Calculated properties

## LaCrB₄ (Pbam)
DFT (r2SCAN) results
bulk modulus B: 178 GPa

## NbAs (niobium arsenide) (P6̄m2)
DFT (r2SCAN) results
bulk modulus B: 169 GPa
experimental value: NbAs (tetragonal, I41md): bulk modulus = 180 GPa (high-pressure XRD)

## ScZnSb₂ (Cm)
DFT (r2SCAN) results
bulk modulus B: 66 GPa

## V₂WMo₂ (R3̄m)
DFT (r2SCAN) results
bulk modulus B: 252 GPa

## CoIrSn4 (P4/mmm)
DFT (r2SCAN) results
bulk modulus B: 117 GPa

## CuMg₁₄ZnO₁₆ (Pmmm)
DFT (r2SCAN) results
bulk modulus B: 169 GPa

## PtAu₂Sn₂Ge₂ (C2/m)
DFT (r2SCAN) results
bulk modulus B: 93 GPa

## Ca₃AlSb₃ (Pnma)
r2SCAN+rVV10 results
bulk modulus B: 43 GPa
experimental value: bulk modulus = 39.1 GPa (speed of sound)

## NaNiFeF₆ (P3̄1c)
r2SCAN+U results
bulk modulus B: 48 GPa

## CsBrO₃ (cesium bromate) (R3m)
DFT (r2SCAN) results
bulk modulus B: 20 GPa

## Ta₂Co₁₂P₇ (P6̄)
DFT (r2SCAN) results
bulk modulus B: 247 GPa

## La₂RuPt₃Al₄ (P4̄m2)
DFT (r2SCAN) results
bulk modulus B: 126 GPa